Calculated properties

GeSi3C3Sn (P3m1), +1.5% biaxial strain in the (0001) plane
functional: GFN1-xTB (tight binding)
strain-induced change in total energy: 4.247 meV/atom
half-trace of the in-plane stress tensor (compression negative): 3.822 GPa

Bi2Sb2S3Te3 (#8)
functional: PBEsol
length of lattice vector a: 19.74 Å
cell parameter along the b axis: 4.128 Å
cell parameter along the c axis: 7.124 Å
volumetric mass density: 6.576 g/cm³
mean nearest-neighbour distance: 2.814 Å
lattice angle β of the conventional cell: 97.18 degrees

CuBiS3 (R-3c), at 6 GPa
functional: PBEsol
volume per atom: 17.9 Å^3/atom

TaNSe (P21/c), +1.6% uniaxial strain along [010], other dimensions held
functional: r²SCAN
mean nearest-neighbour distance: 2.264 Å
d_min(Se–first shell): 2.647 Å
maximum distance from Se to its first-shell neighbors: 3.519 Å

Ni7Si4 (#187), +3% (0001) biaxial strain
functional: SCAN
DOS within ~0.4 eV of EF: 0.495 states/eV per atom

CoNi2Cu3 (#47), uniaxial [010] strain of -1%
functional: EAM (force field)
volume per atom: 11.4 Å^3/atom

WMoS2Se2 (#187), -1.5% (0001) biaxial strain
functional: LDA
calculated bandgap: 0.82 eV
expt.: WMoS2Se2 (alloy, P63/mmc): optical gap 1.74 eV (nanostructure, UV-Vis absorbance)

LiBS2 (P3m1), -2% uniaxial strain along [0001]
functional: LDA
remark: without LO-TO splitting
ω_max(Γ): 939 cm^-1